DFT results

Within DFT (PBEsol), the (10-10) surface of rhombohedral CdAl (R-3m, No. 166) (4.3 Å film) is found to have a work function Φ of 4.16 eV. Within DFT (LDA), a sheet of tetragonal ordered FeS0.5Se0.5 (P4mm, No. 99) (3 layers) (remark: doubtful) is found to have a work function Φ of 4.57 eV. The (100) surface of MnP-type NiSi (5.1 Å film) was studied in DFT (PBEsol), where its work function Φ equals 4.94 eV. When NiSi (Pnma) is measured, the work function is 4.82 eV. Within DFT (PBE), the (10-10) surface of L11 PtCu (R-3m, No. 166) (4.7 Å film) is found to have a work function Φ of 5.27 eV. A sheet of monoclinic InAlSe2Te (Cm, No. 8) (1 layer) was studied in DFT (LDA) (remark: doubtful), where its work function Φ equals 5.51 eV. Within DFT (r2SCAN), the (001) surface of rock-salt LuBi (12.3 Å film) is found to have a work function Φ of 3.93 eV. The (11-20) surface of NiAgIn (P3m1) (6.6 Å film) was studied in DFT (PBEsol), where its work function Φ equals 4.56 eV. Within DFT (r2SCAN), a (110) film of CoFe (about 12 Å thick) is found to have a work function Φ of 4.89 eV. Within DFT (PBE), the (100) surface of orthorhombic WCrSi4 (Cmmm, No. 65) (6.6 Å film) (remark: doubtful) is found to have a work function Φ of 4.43 eV. The (10-10) surface of NiZnSn2 (P-3m1) (7.2 Å film) was studied in DFT (PBE), where its work function Φ equals 4.21 eV. Within DFT (r2SCAN), the (001) surface of orthorhombic W2MoSi6 (C222, No. 21) (6.6 Å film) is found to have a work function Φ of 4.24 eV. A (010) film of NiTi (about 10 Å thick, with Pt for the outermost Ni) was studied in DFT (r2SCAN), where its work function Φ equals 4.72 eV. A sheet of 6R-TaS2 (R3m, No. 160) (4 layers) was studied in DFT (PBEsol) (remark: doubtful), where its work function Φ equals 5.94 eV. In experiments on TaS2 (P63/mmc), the work function is 5.6 eV. A sheet of O1-CoO2 (P-3m1) (2 layers) was studied in DFT (LDA), where its work function Φ equals 8.02 eV. The (001) surface of tetragonal WSi2 (7.8 Å film) was studied in DFT (PBE), where its work function Φ equals 4.51 eV. Measurements on WSi2 (I4/mmm) find a work function of 4.7 eV (approximate mid-value of reported values). A (100) film of CaCO (about 9 Å thick, with B for the outermost C) was studied in DFT (LDA), where its work function Φ equals 2.75 eV. Within AM05, a (11-20) film of TaC (about 8 Å thick, with Nb for the outermost Ta) is found to have a work function Φ of 3.32 eV. The (11-20) surface of PtCoO2 (R-3m) (8.4 Å film) was studied in PBE+U, where its work function Φ equals 4.51 eV. Within DFT (r2SCAN), the (110) surface of tetragonal Ta3Mo3N4 (P4mm, No. 99) (4.3 Å film) is found to have a work function Φ of 3.38 eV. The (100) surface of orthorhombic NbNi3 (Pmmn, No. 59) (8.5 Å film) was studied in DFT (PBE), where its work function Φ equals 4.73 eV. Within DFT (PBE), a neutral Zr vacancy in a sheet of HfZrTiSe6 (36-atom cell) is found to have a work function Φ of 5.90 eV. A sheet of trigonal HfSeTe (P3m1, No. 156) (3 layers) was studied in rSCAN, where its work function Φ equals 4.89 eV. Within DFT (PBEsol), the (010) surface of RhMnS4 (P21/c) (5.5 Å film) is found to have a work function Φ of 4.84 eV. Within DFT (PBE), the (001) surface of orthorhombic CuS (Cmcm) (13.7 Å film) is found to have a work function Φ of 3.74 eV.